## TaNO in C2/m
HSE06@PBE results
theoretical band gap: 3.52 eV
experiment: band gap 2.03 eV (powder, optical)